When a Vac_Ba⁰ center in ordered BaZr0.5Ti0.5O3 (Fm-3m) (30-atom cell) is calculated with PBE, the total spin moment per cell is 1.986 μ_B and the largest on-site spin moment is 0.126 μ_B.
We ran PBE on a (001) slab of alpha-cristobalite-like carbon dioxide (4.2 Å film) and found that its E_vac − E_VBM is 9.01 eV.
When a Ba_Sr center (next to 6 Te) in ordered SrTe0.75S0.25 (Pm-3m) (1 in 16) is calculated with r2SCAN, the lattice parameter a is 6.595 Å, the mean distance between the dopant and its 6 nearest neighbours is 3.363 Å and the lattice volume change on a per-atom basis is 1.280 %.
Measurements on InSe (layered, R3m) find an electron affinity of 4.45 eV (few layers). We ran PBEsol+D3(BJ) on a 2D form of gamma-indium monoselenide (R3m) (1 layer) and found that its E_vac − E_CBM is 4.21 eV.
When the (11-20) surface of GaAl3As4 (P-3m1) (5.6 Å film) is calculated with PBEsol, the average nearest-neighbour interatomic distance is 2.450 Å, the slab thickness d between the centres of the outermost atoms is 4.518 Å and the separation of the closest pair of atoms is 2.418 Å.
When an O_i⁰ center in ordered Ge0.5Si0.5O2 (P21) (24-atom cell, from the pure elements) is calculated with PBE+D3 (remark: doubtful: it includes the strain energy of another functional's geometry), the defect formation energy is 1.74 eV.
Measurements on SiO2 (phase not stated) find an electron affinity of 0.9 eV. When a (10-10) slab of alpha-quartz silicon dioxide (15.9 Å film) is calculated with HSE06@PBE, the E_vac − E_CBM is 4.40 eV.
We ran HSE06@PBE on a 2D form of NbS2Cl2 (C2/m) (1 layer) and found that its computed direct gap E_g,dir is 2.526 eV.